Computed values

| formula | symmetry | system | method | remark | highest zone-center phonon frequency [cm-1] | measured |
|---|---|---|---|---|---|---|
| Au5Bi | P2/m | - | BEEF-vdW | without LO-TO splitting | 107 | - |
| C6H4S4 | P2_1/c | at a pressure of 3 GPa | PET-MAD-S 1.6+D3(BJ) (machine-learned potential) | without LO-TO splitting | 3257 | - |
| Ti2MnRh2NiGa2 | P-4m2 | - | PET-OMat-S (machine-learned potential) | without LO-TO splitting | 293 | - |
| Pt4Fe4Ga | I4/mmm | - | PBEsol | without LO-TO splitting | 245 | - |
| PbZnSnS3 | P3m1 | - | PBEsol | without LO-TO splitting | 253 | - |
| CsNa2Bi | R-3m | - | PET-OMat-S (machine-learned potential) | without LO-TO splitting | 164 | - |
| Pt2Ni2GeSi3 | Pm | - | MACE-MPA-0 (machine-learned potential) | without LO-TO splitting | 368 | - |
| Sr2GaP2O8F2 | P2_1/c | (001) biaxial strain, ε = -0.75% | r2SCAN | without LO-TO splitting | 1071 | - |
| Ba3Sn2O7 | Cmmm | - | rigid-ion Morse (force field) | without LO-TO splitting | 742 | - |
| CoCuIn | I4mm | - | BEEF-vdW | without LO-TO splitting | 195 | - |
| CsZn4N2As | P4/mmm | - | PET-OMat-S (machine-learned potential) | without LO-TO splitting | 372 | - |
| MgZnS2 | P3m1 | - | LDA | without LO-TO splitting | 376 | - |
| Zr4ZnSnC2 | P-6m2 | - | PET-OMat-S (machine-learned potential) | without LO-TO splitting | 549 | - |
| SrCd3Al2 | P6/mmm | - | PBEsol | without LO-TO splitting | 276 | - |
| CuInSe2 (copper indium diselenide) | R-3m | - | r2SCAN | without LO-TO splitting | 171 | CuInSe2 (I-42d): highest zone-centre phonon 212 cm⁻¹ (unpolarised far-infrared reflectivity) |
| BaGe7P12 | R-3 | - | PBEsol | without LO-TO splitting | 431 | - |